Calculated properties

| Compound | Symmetry | System | Method | Result | measured |
|---|---|---|---|---|---|
| BiO6ScZn2 | R3, rhombohedral | - | DFT-HSE06 | calculated min. direct gap 2.927 eV | - |
| BeMgS4Zn2 | P-42m, tetragonal | -0.5% biaxial strain in the (100) plane | DFT-HSE06 | calculated min. direct gap 4.131 eV | - |
| K3LuBr6 | C2/m | on the lattice of K3LaBr6 | DFT-HSE06 | calculated min. direct gap 5.411 eV | - |
| SrIn2O4 | Pnma | +1.6% biaxial strain in the (001) plane | DFT-HSE06 | calculated min. direct gap 3.377 eV | unstrained SrIn2O4 (orthorhombic, Pnma): band gap 3.67 eV (powder, diffuse reflectance) |
| Sc4In3N7 | R3m | - | GW (G0W0 from r2SCAN) | calculated min. direct gap 2.380 eV | - |
| CsNaO4Os | I-4, tetragonal | - | DSH | calculated min. direct gap 5.165 eV | - |
| NaHg2GaTe4 | I-42m | - | revM06 | calculated min. direct gap 2.134 eV | - |
| AlB2N3 | Imm2 | - | DD-RSH-CAM | calculated min. direct gap 5.658 eV | - |
| AgBaSe3Y | Cmcm, orthorhombic | - | DFT-HSE06 | calculated min. direct gap 2.392 eV | - |
| Cs4AuCuAs2 | C2/m | +1.5% uniaxial strain along [100], other dimensions held | DFT-HSE06 | calculated min. direct gap 1.698 eV | - |
| CdN2Si | I-42d, tetragonal | at 4 GPa | DFT-HSE06 | calculated min. direct gap 3.793 eV | - |
| F2O6ScSe2Y | Pm, monoclinic | - | DSH | calculated min. direct gap 7.229 eV | - |
| Al3PSb2 | I-4m2 | at 3 GPa | HSE12s | calculated min. direct gap 1.431 eV | - |
| ordered Ga0.5Al0.5P0.75Sb0.25 | C2, monoclinic | - | DFT-r2SCAN | calculated min. direct gap 1.446 eV | - |
| SnS2 | Pbca | on the lattice of ZrS2 | DFT-HSE06 | calculated min. direct gap 0.700 eV | unstrained SnS2 (P-3m1): smallest direct gap 2.88 eV (optical measurement) |
| BaMg2S3 | P-3m1, trigonal | - | PBE0 | calculated min. direct gap 3.751 eV | - |
| MgCN2 (magnesium carbodiimide) | P63/mmc, hexagonal | +2.25% shear strain between [1-100] and [0001] | HISS | calculated min. direct gap 6.086 eV | - |
| In3PS3 | Cm, monoclinic | - | M06-SX | calculated min. direct gap 1.790 eV | - |
| famatinite-type In3GaAs4 | I-42m | - | DFT-HSE06 | calculated min. direct gap 0.535 eV | In3GaAs4 (alloy, F-43m): band gap 0.57 eV (13 K, photoluminescence) |
| MgTe6Zn5 | P3m1, trigonal | +1.6% biaxial strain in the (10-10) plane, other dimensions held | DFT-PBEsol | calculated min. direct gap 1.075 eV | - |
| Cd5HgSe3Te3 | P3m1 | - | DFT-HSE06 | calculated min. direct gap 0.686 eV; hole effective mass m_h* harmonically averaged over directions 0.232 mₑ | - |
| BaCdSr2Te4 | P2/m, monoclinic | - | DFT-HSE06 | calculated min. direct gap 1.367 eV | - |
| Ba2BrClF2 | P4mm, tetragonal | - | DFT-r2SCAN | calculated min. direct gap 5.673 eV | - |
| AsMgNaO4 | I-4, tetragonal | - | DFT-HSE06 | calculated min. direct gap 5.967 eV | - |